Computed values

Formula	Space group	Functional	Remark	Cell volume per atom [A^3/atom]	measured
HfZrTi2Se8	P2/m	PBE+D3(BJ)	-	22.3	-
CoPtNi6Si8	Pm	GFN1-xTB (tight binding)	doubtful: it relaxed to a cell whose proportions differ from the given one's by over 8%	13.9	-
Sr2Pb2Bi2AsCl3	Cm	PET-MAD-S 1.6 (machine-learned potential)	-	31.9	-
Hf3TiC4	R-3m	SevenNet-l3i5 (machine-learned potential)	-	12.0	-
SiSn	Pmma	r2SCAN	-	26.9	-
NaBi	P4/mmm	PET-MAD-S 1.6 (machine-learned potential)	-	28.3	-
wurtzite mercury(II) sulfide	-	PET-MAD-S 1.6 (machine-learned potential)	-	26.2	HgS (F-43m): volume = 25.05 Å³/atom (diffraction)
diantimony tritelluride (Sb2Te3)	R-3m	PBE+D3(BJ)	-	31.2	volume = 31.24 Å³/atom (diffraction)
Ti3CoPt2GeSi2	Amm2	PET-OMat-S (machine-learned potential)	-	14.7	-
CaAg	Cmcm	PET-OMAD-S (machine-learned potential)	-	25.7	volume = 27.05 Å³/atom (diffraction)
KAlTe2	I4/mcm	PBE	-	33.7	-
WTiO4	I-4m2	WC	-	10.8	-